Calculated properties

Compound	Space group	Case	experiment	Functional	Remark	Result
Na6FeS4	P63mc, No. 186	-	a = 8.95, c = 6.91 Å	DFT-r2SCAN	-	lattice constant a 8.879 angstrom; unit-cell parameter c 6.859 angstrom; mass density 2.284 g/cm3; mean nearest-neighbor separation 2.578 angstrom
PbSn4O9	C2, No. 5	-	-	SG4	-	calculated lowest direct band-gap energy E_dir 2.490 eV
C15 UAl2	-	+2.4% strain applied along the [001] axis	-	DFT-HSE06	-	electronic DOS in a window of about ±0.2 eV centered on the Fermi energy 0.330 states/eV per atom; near-E_F spin polarization -24.49 %; largest local spin magnetic moment μ_spin 2.579 μB
Ga8Se5S3	P3m1	-	-	DFT (LDA)	-	electron band mass 0.17 m₀
rock-salt CdS	-	(110)-plane biaxial strain: -4.5%	unstrained CdS (F-43m): volume 24.81 Å³/atom (diffraction)	DFT-PBEsol	-	atomic volume 18.9 Å3/atom
alpha-AgGaO2	R-3m	-0.8% uniaxial strain along [0001]	unstrained AgGaO2 (Pna21): volume 13.59 Å³/atom (293 K, diffraction)	WC	-	atomic volume 12.1 Å3/atom
SrPb5Te6	C2/m, No. 12	lattice fixed to that of SrCa5Te6	-	DFT-PBEsol	-	calculated lowest direct band-gap energy E_dir 0.903 eV
Sc4GeTe3	Cmmm, No. 65	Immm configuration, 42% heteroatomic pairs	-	MACE-MPA-0 (machine-learned potential)	-	isotropic shear modulus μ (Hill approximation) 38.63 GPa; polycrystalline Young's modulus (Hill) 95.68 GPa; highest Gamma-point phonon wavenumber of the calculated cell 220.1 cm⁻¹; energy relative to the ordered Cmmm structure 0.000 meV/atom; Poisson's ratio ν_H in the Hill approximation 0.239; longitudinal sound velocity v_l (polycrystalline) 4.593 km s⁻¹
Sc4PtNi2Al	R-3m, No. 166	-	-	DFT-PBEsol	-	lowest Γ-point phonon frequency excluding acoustic modes (imaginary reported as negative) 51.25 cm⁻¹
CsKTeSe	P3m1, No. 156	lattice fixed to that of CsRbTeSe	-	sX-LDA	-	calculated lowest direct band-gap energy E_dir 1.559 eV
BaCrS2	P4/nmm, No. 129	biaxially strained by +3% in the (001) plane, cell otherwise fixed	-	DFT-PBEsol	-	mean nearest-neighbor separation 2.559 angstrom; min. Cr–1NN distance 2.356 angstrom; longest Cr bond length in the first coordination shell 2.452 angstrom
Cr2Ir3Zn	P4/mmm	-	-	DFT-PBEsol	-	mass density 15.85 g/cm3; mean nearest-neighbor separation 2.574 angstrom; lattice constant a 2.692 angstrom; unit-cell parameter c 10.78 angstrom; avg. NN distance at the Cr site (12 neighbors) 2.618 angstrom
HgCdSTe	R3m, No. 160	-	-	N12-SX	-	calculated bandgap energy 0.00 eV
vacancy-ordered double perovskite Cs2PtI6	-	-	volume 40.73 Å³/atom (diffraction)	DFT-r2SCAN	-	atomic volume 43.0 Å3/atom
Ni5Si	Pmmn, No. 59	ferromagnetic	-	DFT-r2SCAN	doubtful: it includes the strain energy of another functional's geometry	enthalpy of formation -0.24 eV/atom
Ag3Mn3VS8	R-3m, No. 166	biaxially strained by +1.5% in the (0001) plane, cell otherwise fixed	-	PBEsol+DMFT	-	max. long-lived d moment (PM state) 3.615 μB; largest instantaneous d-shell moment m_inst 3.788 μB